When CuKH3 [I4/mcm] (+2.4% uniaxial strain along [110]) is calculated with r2SCAN (remark: doubtful), the mean atomic volume is 11.9 A^3/atom.

We ran PBE on AlScGaInO6 [Cm] and found that its mean atomic volume is 12.2 A^3/atom.

We ran EAM (force field) on Al7Cu [Pmmm] and found that its mean atomic volume is 16.1 A^3/atom.

When ZrSi5N8 [Pm] (+1.5% biaxial strain in the (010) plane) is calculated with PET-OMAD-S (machine-learned potential), the mean atomic volume is 11.8 A^3/atom.

When WMoO5 [I4mm] (at 5 GPa) is calculated with PET-OMat-S (machine-learned potential), the mean atomic volume is 17.6 A^3/atom.

We ran MACE-MPA-0 (machine-learned potential) on Co2Pd [C2/m] and found that its mean atomic volume is 12.6 A^3/atom.

We ran PBEsol on spinel MgIn2O4 [Fd-3m] and found that its mean atomic volume is 12.8 A^3/atom.

We ran rSCAN on 2H-metallic silver and found that its mean atomic volume is 17.3 A^3/atom. In the lab, it shows a volume of 17.81 Å³/atom (diffraction).